First-principles data

TaWN2 in P-6m2, -3.6% biaxial strain in the (0001) plane; optB88-vdW; volume 10 Å³ per atom
PdAg3Au3In5 in P3m1, trigonal; DFT (LDA); volume 20 Å³ per atom
Ga2Se2Te in I41md, tetragonal, biaxially strained by +0.75% in the (001) plane; MACE-MPA-0 (machine-learned potential); volume 30 Å³ per atom; vs experiment: unstrained Ga2Se2Te (I41md): volume = 28.26 Å³/atom (diffraction)
C28H12F4N4O2S2 in P-1, triclinic, pressure: 2 GPa; HSE06+D3; volume 10 Å³ per atom; vs experiment: C28H12F4N4O2S2 (P-1) at ambient pressure: volume = 11.58 Å³/atom (298 K, diffraction)
NbCr4Mo5 in P4/mmm, tetragonal; GAM; volume 14 Å³ per atom
Pb2UP2O10 in C2/m; DFT (r2SCAN); volume 16 Å³ per atom; vs experiment: Pb2UP2O10 (P-1): volume = 15.35 Å³/atom (diffraction)
AgSnAs in R-3m, rhombohedral; rev-vdW-DF2; volume 23 Å³ per atom
Ga3Al2P3As2 in R3m; DFT (r2SCAN); volume 21 Å³ per atom
In2SnF6 in C2/m, monoclinic; OFR2; volume 18 Å³ per atom
orthorhombic BaSi2 in Pnma, orthorhombic; PET-OMAD-S+D3(BJ) (machine-learned potential); volume 26 Å³ per atom; vs experiment: volume = 29.03 Å³/atom (diffraction)
Au4Ag2Cd3 in C2/m; DFT (r2SCAN); volume 19 Å³ per atom
Sb4S2Se3Te in Pm, monoclinic; rev-vdW-DF2; volume 28 Å³ per atom